With PET-OMAD-S (machine-learned potential), we obtain for rutile IrO2 (P = 3 GPa) (remark: without LO-TO splitting) a top zone-centre optical mode of 791 cm-1. Experimentally, IrO2 (rutile, P42/mnm) at ambient pressure has a highest zone-centre phonon of 752 cm⁻¹ (A1g, highest of Raman-active modes only, Raman scattering).
With DFT (PBEsol), we obtain for zincblende CuBr (remark: without LO-TO splitting) a top zone-centre optical mode of 148 cm-1. Experiment gives it a highest zone-centre phonon of 138 cm⁻¹ (single crystal, 80 K, Raman).